PBEsol gives L12 Ni3Ga a unit-cell parameter a of 3.530 angstrom, a density of 9.276 g/cm3 and an average nearest-neighbor distance ⟨dNN⟩ of 2.496 angstrom. In the lab, it shows a = 3.576 Å. r2SCAN gives Sr2ScVO6 (P21/c, monoclinic) a magnetic moment of 0.00 μB/atom. PET-MAD-S 1.6 (machine-learned potential) gives Sr2AlTaO6 (P4/mmm, tetragonal) ((001) biaxial strain, ε = -1%) a ΔE vs. the undeformed cell of 2.922 meV/atom and a mean in-plane stress σ∥ (positive = tensile) of -3.980 GPa. PBE gives CdBeSeTe (P3m1) a density of 5.220 g/cm3, an average nearest-neighbor distance ⟨dNN⟩ of 2.485 angstrom, a unit-cell parameter a of 4.125 angstrom, a c-axis lattice parameter of 7.080 angstrom and a mean Be-site bond distance (CN = 4) of 2.451 angstrom. PW91 gives ordered In0.75Ga0.25P (P-43m, cubic) ((001) biaxial strain, ε = -3%) an effective mass of electrons of 0.08 m_0. PET-OMAD-S (machine-learned potential) gives Ba2InPO6 (P4/mmm, tetragonal) a Voigt–Reuss–Hill shear modulus of 74.56 GPa, an E_Hill of 186.0 GPa, an elastic modulus C11 of 230.2 GPa, an elastic modulus C12 of 95.62 GPa, an elastic modulus C13 of 69.37 GPa and an elastic modulus C33 of 185.8 GPa. PBEsol predicts that Tl2FeGeTe4 (I-42m, tetragonal) has a magnetic moment of 0.00 μB/atom. SCAN gives MgScAlO4 (R3m, rhombohedral) (at a pressure of 2 GPa) a calculated band gap Eg of 5.08 eV.